Calculated properties

Within GGA-PBEsol, Mg1 O1 (space group R3m, #160) is found to have an average volume per atom of 11.9 Å³ per atom. Experimentally, Mg1 O1 (Fm-3m) has a volume of 9.35 Å³/atom (300 K, diffraction).
Within r²SCAN, Hg4BeSe4Te (space group Imm2) is found to have a formation enthalpy of -0.29 eV per atom.
H2 Hf1 Se1 (space group R3m, #160) (biaxially strained by -0.75% in the (0001) plane) was studied in vdW-DF3-opt1, where its lowest optical phonon frequency at Γ (imaginary shown as negative) equals 171.5 cm-1.
Within N12, Al1 Pt1 Rh2 (space group P4/mmm, #123) is found to have a formation enthalpy of -0.55 eV per atom.
Within GAM, ordered AlP$_{0.25}$As$_{0.5}$Sb$_{0.25}$ (space group P$\bar{4}$2m, #111) (+2.4% uniaxial strain parallel to [110]) is found to have a total energy per atom referenced to zero strain of 4.275 meV atom⁻¹ and a uniaxial stress σ (positive in tension) of 2.347 GPa.
Within TM, orthorhombic AgCNS (space group Pnnm) (-3% biaxial strain in the (001) plane, other dimensions held) (remark: doubtful: it relaxed to a cell whose proportions differ from the given one's by over 8%) is found to have a calculated electronic band gap of 2.49 eV. As measured, AgCNS (C2/c) has a band gap of 3.4 eV (powder, nanostructure, diffuse reflectance).
Within rev-vdW-DF2, ordered W$_{0.5}$Mo$_{0.5}$SiC$_2$ (space group P3m1, #156) (remark: doubtful: it includes the strain energy of another functional's geometry) is found to have a formation enthalpy of 0.17 eV per atom.
Ca1 Cl1 N1 Sr1 (space group P$\bar{6}$m2, #187) was studied in HSE12s, where its calculated electronic band gap equals 3.37 eV.